AlB3N3P (space group P3m1, #156)
functional: PBE+D3(BJ)
remark: without LO-TO splitting
maximum zone-center phonon frequency (no LO-TO splitting): 1090 cm-1

gallium(III) nitride, +3% biaxial strain in the (11-20) plane, other dimensions held
functional: GFN1-xTB (tight binding)
remark: without LO-TO splitting
maximum zone-center phonon frequency (no LO-TO splitting): 417 cm-1
lab value: unstrained GaN (P63mc): highest zone-centre phonon 692 cm⁻¹ (300 K, inelastic x-ray scattering)

lutetium oxyfluoride (space group R-3m, #166)
functional: PET-OMat-S (machine-learned potential)
remark: without LO-TO splitting
maximum zone-center phonon frequency (no LO-TO splitting): 496 cm-1

matlockite-type bismuthyl chloride, at 4 GPa
functional: PBE+D3(BJ)
remark: without LO-TO splitting
maximum zone-center phonon frequency (no LO-TO splitting): 476 cm-1

rubidium tin sulfide (Rb4SnS4) (space group P-43m, #215)
functional: DFT-LDA
remark: without LO-TO splitting
maximum zone-center phonon frequency (no LO-TO splitting): 332 cm-1

Zn6S2Se3Te (space group P3m1, #156)
functional: GGA-PBEsol
remark: without LO-TO splitting
maximum zone-center phonon frequency (no LO-TO splitting): 324 cm-1

Ge2Ga2Te5 (space group P-3m1, #164), on the lattice of Ge2Sb2Te5
functional: rVV10
remark: without LO-TO splitting
maximum zone-center phonon frequency (no LO-TO splitting): 154 cm-1

wurtzite cadmium telluride
functional: GGA-PBEsol
remark: without LO-TO splitting
maximum zone-center phonon frequency (no LO-TO splitting): 145 cm-1
lab value: CdTe (F-43m): highest zone-centre phonon 141 cm⁻¹ (Raman scattering)

AgInOSe (space group P3m1, #156)
functional: MACE-MPA-0 (machine-learned potential)
remark: without LO-TO splitting
maximum zone-center phonon frequency (no LO-TO splitting): 300 cm-1

Cu2O (space group Pn-3m), -0.75% biaxial strain in the (001) plane
functional: GGA-PBEsol
remark: without LO-TO splitting
maximum zone-center phonon frequency (no LO-TO splitting): 661 cm-1
lab value: unstrained Cu2O (cuprite, Pn-3m): highest zone-centre phonon 605 cm⁻¹ (single crystal, infrared reflectance with Kramers-Kronig transformation)

wurtzite zinc(II) selenide (space group P6_3mc, #186), +2.4% biaxial strain in the (10-10) plane
functional: Stillinger-Weber (force field)
remark: without LO-TO splitting
maximum zone-center phonon frequency (no LO-TO splitting): 330 cm-1
lab value: unstrained ZnSe (zinc blende, F-43m): highest zone-centre phonon 205 cm⁻¹ (powder, 300 K, Raman scattering)

α-lanthanum dicarbide, at 6 GPa
functional: SevenNet-0 (machine-learned potential)
remark: without LO-TO splitting
maximum zone-center phonon frequency (no LO-TO splitting): 1674 cm-1

titanium molybdenum nitride (Ti2MoN3) (space group Immm, #71)
functional: SevenNet-l3i5 (machine-learned potential)
remark: without LO-TO splitting
maximum zone-center phonon frequency (no LO-TO splitting): 497 cm-1

NiAs-type NiTe (space group P63/mmc), -2% uniaxial strain along [0001]
functional: DFT-LDA
remark: without LO-TO splitting
maximum zone-center phonon frequency (no LO-TO splitting): 244 cm-1

Sn2SbNbO6 (space group Pmm2, #25)
functional: MACE-MPA-0 (machine-learned potential)
remark: without LO-TO splitting
maximum zone-center phonon frequency (no LO-TO splitting): 759 cm-1

intermetallic PdCd3 (space group Pm-3m, #221)
functional: GGA-PBEsol
remark: without LO-TO splitting
maximum zone-center phonon frequency (no LO-TO splitting): 159 cm-1

3R-molybdenum diselenide, +1.5% biaxial strain in the (0001) plane, other dimensions held
functional: GFN1-xTB (tight binding)
remark: doubtful: it relaxed to a cell whose proportions differ from the given one's by over 8%; without LO-TO splitting
maximum zone-center phonon frequency (no LO-TO splitting): 284 cm-1
lab value: MoSe2 (bilayer, P63/mmc): highest zone-centre phonon 354 cm⁻¹ (few layers, 2 layers, 4 K, near-resonant Raman)

copper indium fluoride (CuInF4) (space group C2/m, #12), -2.4% biaxial strain in the (001) plane, other dimensions held
functional: PET-OMat-S+D3(BJ) (machine-learned potential)
remark: without LO-TO splitting
maximum zone-center phonon frequency (no LO-TO splitting): 461 cm-1

K3Ta2NbS9 (space group P4/mmm)
functional: GGA-PBEsol
remark: without LO-TO splitting
maximum zone-center phonon frequency (no LO-TO splitting): 411 cm-1

scandium yttrium nitride (Sc2YN3) (space group Immm, #71)
functional: MACE-MPA-0 (machine-learned potential)
remark: without LO-TO splitting
maximum zone-center phonon frequency (no LO-TO splitting): 541 cm-1

GeSi2 (space group P3m1, #156), -2% uniaxial strain along [0001]
functional: PET-OMat-S (machine-learned potential)
remark: without LO-TO splitting
maximum zone-center phonon frequency (no LO-TO splitting): 486 cm-1

Cd3CSe (space group Pmmm, #47)
functional: DFT-LDA
remark: without LO-TO splitting
maximum zone-center phonon frequency (no LO-TO splitting): 727 cm-1

scandium gallium nitride (Sc2GaN3) (space group P-3m1, #164), -2.25% biaxial strain in the (0001) plane
functional: vdW-DF-C09
remark: without LO-TO splitting
maximum zone-center phonon frequency (no LO-TO splitting): 682 cm-1

Al2PSb (space group P3m1), -0.5% uniaxial strain along [11-20]
functional: r²SCAN
remark: without LO-TO splitting
maximum zone-center phonon frequency (no LO-TO splitting): 416 cm-1